compound & space group & system & expt. & theory & remark & net moment [μB/atom] \\
\hline
hexagonal HfNi7 & P-6m2 & - & - & GGA-PBEsol & doubtful & 0.15 \\
monoclinic CrIr2Te4 & C2/m & - & - & BLYP & - & 0.56 \\
Ca3HfMn2O9 & P-3m1 & on the lattice of Sr3HfMn2O9 & - & HSE & - & 0.00 \\
tetragonal Mn3Fe3Co2Pt2 & P4mm & - & - & GGA-PBEsol & - & 1.90 \\
La4VP2Se & P2/m & - & - & DFT-LDA & not the ground state & 0.49 \\
hexagonal TiCr2AlC2 (chromium titanium aluminium carbide) & P63/mmc & - & - & GGA-PBEsol & - & 0.21 \\
tetragonal VMn2Si & P4/mmm & +3% (001) biaxial strain & - & PBEsol+SOC & - & 0.22 \\
MgLa2CrO6 & R-3 & - & - & r²SCAN & - & 0.20 \\
PtPdCo6Si4 & Pm & - & - & HSE & - & 0.62 \\
orthorhombic V2PdPtGe2 & Pmc21 & - & - & GGA-PBEsol & not the ground state & 0.32 \\
tetragonal Co8Ge & I4/mmm & - & - & GGA-PBEsol & - & 1.29 \\
D019 Fe3Ga & P63/mmc & - & - & DFT-LDA & - & 1.48 \\
orthorhombic Mn3P & Cmcm & under uniaxial strain of -2.4% in the [010] direction & - & MS-B86bl & - & 0.60 \\
triclinic CuS2O7 & P-1 & at p = 3 GPa & - & PBEsol+SOC & - & 0.10 \\
TiFe5 & F-43m & - & - & GGA-PBEsol & - & 1.57 \\
C15 ZrFe2 & Fd-3m & on the lattice of NpFe2 & unstrained ZrFe2 (Fd-3m): net moment = 1.05 μB/atom (at 4.2 K) & r²SCAN & doubtful: a control may not isolate what it is meant to, or may not be quite as described & 1.15 \\